{"formula": "InGaAl2P3As", "sg": "Amm2", "case": "Amm2 order with 50% unlike pairs", "xc": "DFT (r2SCAN)", "remark": "doubtful: it includes the strain energy of another functional's geometry", "E − E(Pmm2 ordering) [meV atom⁻¹]": 14.10}
{"formula": "NaSb", "sg": "P4/mmm", "case": "on the lattice of NaPb", "xc": "DFT-PBEsol", "nearest-neighbor distance averaged over all atoms [Å]": 3.330, "mean distance between the antimony site and the 12 closest atoms [Å]": 3.389}
{"formula": "WOS", "sg": "#65", "xc": "vdW-DF-C09", "volume [Å³/atom]": 14.2}
{"formula": "HfSi3C2Ge2", "sg": "P3m1", "xc": "DFT (r2SCAN)", "DOS near EF (about ±0.4 eV) [states/eV per atom]": 0.237}
{"formula": "Ga₂In₅P₄As₃", "sg": "#160", "case": "under biaxial strain of +3% in the (11-20) plane, other dimensions fixed", "xc": "PET-OMat-S (machine-learned potential)", "E_strained − E_unstrained [meV atom⁻¹]": 18.74, "average in-plane normal stress (+ tensile, − compressive) [GPa]": 3.556}
{"formula": "CoRu", "sg": "R-3m", "xc": "DFT-PBEsol", "remark": "not the ground state; doubtful", "net magnetization [μB/atom]": 0.29}
{"formula": "SnGe8Si", "sg": "Cm", "xc": "SevenNet-0 (machine-learned potential)", "remark": "without LO-TO splitting", "highest optical phonon frequency at Γ [1/cm]": 314}
{"formula": "ordered Sn₀.₇₅Ge₀.₂₅Se₂", "sg": "#10", "xc": "DFT-PBE", "remark": "doubtful: the gap is so narrow that the bands may be crossed or inverted", "calculated band gap [eV]": 0.13}
{"formula": "B1 PbS", "xc": "rev-vdW-DF2", "volume [Å³/atom]": 26.5, "measured": "volume 26.06 Å³/atom (250 K, diffraction)"}
{"formula": "diamond cubic Si", "xc": "AM05", "volume [Å³/atom]": 20.2, "measured": "volume 20.02 Å³/atom (298 K, diffraction)"}
{"formula": "Au₂Ti", "sg": "#139", "xc": "DFT (r2SCAN)", "net magnetization [μB/atom]": 0.18}
{"formula": "CdMg2Bi2", "sg": "P-3m1", "xc": "DFT (r2SCAN)", "volume [Å³/atom]": 28.7}
{"formula": "P", "sg": "#64", "xc": "PBE+D3(BJ)", "lowest optical phonon frequency at Γ (imaginary shown as negative) [1/cm]": 87.46}
{"formula": "SnSi₅C₆", "sg": "#156", "xc": "PET-OMat-S (machine-learned potential)", "remark": "without LO-TO splitting", "highest optical phonon frequency at Γ [1/cm]": 919}
{"formula": "CuPdCo", "sg": "#164", "case": "biaxially strained by +0.75% in the (0001) plane", "xc": "PW91", "net magnetization [μB/atom]": 0.64}
{"formula": "Mn₃Li₂SbO₈", "sg": "#12", "xc": "vdW-DF", "calculated band gap [eV]": 0.00}
{"formula": "WPbBa₂O₆", "sg": "#87", "xc": "DFT (r2SCAN)", "crystal density [g/cm³]": 7.830, "nearest-neighbor distance averaged over all atoms [Å]": 2.148, "a-axis length [Å]": 6.056, "c lattice constant [Å]": 8.808, "mean distance between the lead site and the 6 closest atoms [Å]": 2.478}
{"formula": "NbCrS₄", "sg": "#65", "case": "spins antiparallel between neighbouring (110) planes", "xc": "revPBE", "DOS near EF (about ±0.4 eV) [states/eV per atom]": 0.388, "maximum atom-resolved spin moment [μ_B]": 2.691, "total energy with respect to the ferromagnetically initialized calculation [meV per Cr atom]": -135.1}
{"formula": "GaInPAs", "sg": "#156", "case": "under biaxial strain of +1% in the (11-20) plane, other dimensions fixed", "xc": "WC", "calculated minimum direct energy gap [eV]": 0.168}
{"formula": "CoAuSi2", "sg": "Pmn21", "xc": "SevenNet-0 (machine-learned potential)", "remark": "doubtful: it relaxed to a cell whose proportions differ from the given one's by over 8%", "bulk modulus B0 [GPa]": 135}
{"formula": "Hf₂ZrMg₃O₉", "sg": "#123", "xc": "DFT-PBEsol", "lowest optical phonon frequency at Γ (imaginary shown as negative) [1/cm]": -254.9}
{"formula": "ordered Mg₀.₅Zn₀.₅Te", "sg": "#160", "case": "under an applied pressure of 0.5 GPa", "xc": "DFT-PBEsol", "relative volume variation [%]": -1.120}
{"formula": "AlGaInP₃", "sg": "#156", "case": "biaxially strained by +1% in the (0001) plane", "xc": "DFT-PBEsol", "volume [Å³/atom]": 22.2}
{"formula": "AlInScN₃", "sg": "#156", "case": "+0.75% [11-20] uniaxial strain", "xc": "MACE-MPA-0 (machine-learned potential)", "volume [Å³/atom]": 11.0}
{"formula": "SnCsClI₂", "sg": "#47", "xc": "DFT (LDA)", "CBM effective mass [m_0]": 0.75}
{"formula": "NbTaK₂O₆", "sg": "#225", "xc": "RPBE", "calculated band gap [eV]": 1.81, "measured": "KTa0.5Nb0.5O3 (alloy): band gap 3.6 eV"}
{"formula": "VZn₂AsO₇", "sg": "#12", "xc": "SevenNet-l3i5 (machine-learned potential)", "volume [Å³/atom]": 12.6}
{"formula": "TiZrPb₂O₆", "sg": "#225", "xc": "DFT-PBEsol", "heat of formation [eV/atom]": -2.45}
{"formula": "PdPtFeMn", "sg": "#47", "xc": "DFT-PBEsol", "volume [Å³/atom]": 13.5}
{"formula": "BiK₃Cl₆", "sg": "#225", "xc": "HSE06@PBE", "calculated band gap [eV]": 4.96}
{"formula": "Al₅NbTi₂", "sg": "#25", "case": "biaxially strained by -2% in the (100) plane", "xc": "DFT-PBEsol", "DOS near EF (about ±0.2 eV) [states/eV per atom]": 0.482}
{"formula": "Al₃CuNi₂", "sg": "#6", "case": "biaxially strained by +0.75% in the (100) plane", "xc": "MACE-MPA-0 (machine-learned potential)", "volume [Å³/atom]": 13.0}